{"formula": "SnO", "sg": "Pmn21", "xc": "rev-vdW-DF2", "remark": "doubtful", "cell parameter along the c axis [Å]": 3.860}
{"formula": "hexagonal NbSbI", "sg": "P-6m2, No. 187", "xc": "PBE", "remark": "doubtful: it includes the strain energy of another functional's geometry", "formation enthalpy [eV atom⁻¹]": -0.1}
{"formula": "monoclinic aluminum tantalum niobium sulfide (Al2TaNbS8)", "sg": "C2, No. 5", "case": "+1.5% equibiaxial strain in (001)", "xc": "RPBE", "average electron effective mass [mₑ]": 0.76}
{"formula": "anti-CdI2-type silver(I) oxide", "case": "-1% strain applied along the [11-20] axis", "xc": "PBE+D4", "volume per atom [Å³/atom]": 14, "measured": "unstrained Ag2O (Pn-3m): volume 17.50 Å³/atom (diffraction)"}
{"formula": "TaW3CN3", "sg": "P3m1", "xc": "PBEsol", "calculated density [g/cm3]": 15.81, "nearest-neighbor distance averaged over all atoms [Å]": 2.182, "cell length a [Å]": 2.891, "cell parameter along the c axis [Å]": 11.41, "⟨dNN⟩ (Ta site, 6-fold coordination) [Å]": 2.240}
{"formula": "orthorhombic hafnium tin oxide (HfSn3O8)", "sg": "Pmmm, No. 47", "case": "+3% equibiaxial strain in (010)", "xc": "PBEsol", "maximum first-shell bond length around tin [Å]": 2.145, "perpendicular strain ε⊥ along the (010) normal [%]": -1.202}
{"formula": "Sr2H2ClBr", "sg": "P4mm", "case": "+1.6% uniaxial strain along [100], other dimensions held", "xc": "HSE06@PBE", "theoretical lowest direct bandgap [eV]": 5.082}
{"formula": "orthorhombic magnesium gallium aluminum oxide (MgGaAlO4)", "sg": "Imma, No. 74", "case": "-1% equibiaxial strain in (001)", "xc": "LDA", "theoretical lowest direct bandgap [eV]": 3.636}
{"formula": "SnC", "sg": "P63mc", "xc": "PBE", "calculated density [g/cm3]": 6.614, "nearest-neighbor distance averaged over all atoms [Å]": 2.200, "cell length a [Å]": 3.593, "cell parameter along the c axis [Å]": 17.61, "⟨dNN⟩ (Sn site, 4-fold coordination) [Å]": 2.201}
{"formula": "hexagonal lead strontium hafnium oxide (PbSrHf2O6)", "sg": "P-6m2, No. 187", "case": "cell parameters taken from PbSrPt2O6", "xc": "PBEsol", "remark": "doubtful", "average electron effective mass [mₑ]": 0.44}
{"formula": "H2CdO2", "sg": "Cm", "xc": "PBEsol", "theoretical lowest direct bandgap [eV]": 1.610}
{"formula": "tetragonal Sn3GeO8", "sg": "I-42m, No. 121", "case": "-1.2% equibiaxial strain in (001)", "xc": "PBEsol", "theoretical lowest direct bandgap [eV]": 1.191}